First-principles data

compound & symmetry & system & experiment & theory & remark & highest-frequency Γ mode without LO–TO splitting [cm^-1] \\
\hline
ordered Cd0.75Zn0.25Se & P-43m, #215 & pressure: 10 GPa & - & GGA-PBEsol & without LO-TO splitting & 258 \\
In3 Pd1 Zn4 & P4/mmm, #123 & - & - & r²SCAN & without LO-TO splitting & 178 \\
Al4 As4 Cd1 S1 & R3m, #160 & - & - & r²SCAN & without LO-TO splitting & 458 \\
Al1 As5 Ga2 La2 & I-4m2, #119 & lattice fixed to that of In2Ga2AlAs5 & - & PET-OMAD-S (machine-learned potential) & without LO-TO splitting & 366 \\
Nowotny–Juza LiZnP & - & ε_biax = -3% in the (111) plane & unstrained LiZnP (F-43m): highest zone-centre phonon 363 cm⁻¹ (Raman scattering) & GGA-PBEsol & without LO-TO splitting & 414 \\
L21 FeCo2Ga & - & +0.75% [111] uniaxial strain & - & GGA-PBEsol & without LO-TO splitting & 266 \\
Cu1 Ni1 Te1 & F-43m, #216 & pressure: 10 GPa & - & HSE06 & without LO-TO splitting & 253 \\
Cu6 In1 Rh3 Sn2 & C2/m, #12 & sheared by +3% between the [010] and [100] axes & - & PET-OMat-S (machine-learned potential) & without LO-TO splitting & 232 \\
Mn1 Ta2 Ti3 & R-3m, #166 & - & - & HSE06 & without LO-TO splitting & 349 \\
Ag1 Co1 Mg2 & P4/mmm, #123 & - & - & GGA-PBEsol & without LO-TO splitting & 307 \\
2H-VTe2 & - & - & - & LDA & without LO-TO splitting & 298 \\
Ag3 Nb1 Se4 & P-43m, #215 & - & - & r²SCAN & without LO-TO splitting & 282 \\